Simulation summary

| Formula | Symmetry | System | Functional | Remark | Average volume per atom [Å³/atom] | experiment |
|---|---|---|---|---|---|---|
| rhombohedral K₄Er₃ScO₈ | No. 166 | - | DFT-r2SCAN | - | 15.1 | - |
| hexagonal SrPtAs | No. 194 | - | DFT-r2SCAN | - | 23.7 | - |
| rhombohedral BaAl₂Sb₂O₇ | No. 155 | - | DFT-r2SCAN | - | 17.2 | - |
| LuV₀.₇₅Ni₀.₂₅O₃ | No. 62 | randomly substituted solid solution | r2SCAN+U | - | 10.8 | - |
| Ni₀.₇₅Cu₀.₂₅WO₄ | No. 13 | randomly substituted solid solution | r2SCAN+U | - | 10.8 | - |
| Pt₀.₅Pd₁.₅Al₃ | No. 164 | randomly substituted solid solution | DFT-r2SCAN | - | 15.9 | - |
| V₁.₅Nb₀.₅GaC | No. 194 | randomly substituted solid solution | DFT-r2SCAN | - | 12.5 | - |
| Sr2.667Ca0.333SiO | Pnma | random alloy | r2SCAN+rVV10 | - | 24.8 | - |
| monoclinic LaMn₇O₁₂ | No. 12 | - | r2SCAN+U | - | 10.5 | - |
| Bi0.5Sb1.5MgO6 | P42/mnm | random alloy | DFT-r2SCAN | - | 11.6 | - |
| Hg5TeSe4 | P3m1 | - | r2SCAN+rVV10 | - | 30.1 | - |
| MgSbS2Br | C2/m | - | r2SCAN+rVV10 | - | 23.2 | - |
| orthorhombic MoO₃ | No. 33 | - | DFT-r2SCAN | - | 13.6 | MoO3 (Pnma): volume = 12.68 Å³/atom (diffraction) |
| Mo₀.₅Ta₁.₅B | No. 140 | randomly substituted solid solution | DFT-r2SCAN | The cell didn't keep the structure that is given, since the atoms of one kind of site moved 0.24 Å together, so its values are those of a distorted form | 13.2 | - |
| Mg₀.₄₈₉Zn₀.₅₁₁Te | No. 216 | randomly substituted solid solution | r2SCAN+rVV10 | - | 30.6 | - |
| Zr8O3N | C2/m | - | DFT-r2SCAN | - | 16.2 | - |
| MgSi0.625Ge0.375P2 | I-42d | random alloy | DFT-r2SCAN | - | 21.3 | - |
| Gd₂Si₀.₆₂₅Ge₀.₃₇₅O₅ | No. 14 | randomly substituted solid solution | DFT-r2SCAN | - | 13.2 | - |
| cubic Ni₃O₄ | No. 227 | - | DFT-r2SCAN | - | 9.5 | - |
| GdTi₀.₇₅Al₀.₂₅O₃ | No. 62 | randomly substituted solid solution | r2SCAN+U | - | 11.5 | - |
| rhombohedral YFe₂O₄ | No. 166 | - | DFT-r2SCAN | - | 12.4 | - |
| orthorhombic Ca₂SnO₄ | No. 55 | - | DFT-r2SCAN | - | 13.0 | volume = 13.02 Å³/atom (diffraction) |
| 2H-NbSe₂ | - | - | r2SCAN+rVV10 | - | 22.3 | volume = 21.44 Å³/atom (diffraction) |
| NiCoGeO₄ | No. 227 | randomly substituted solid solution | r2SCAN+U | - | 10.2 | - |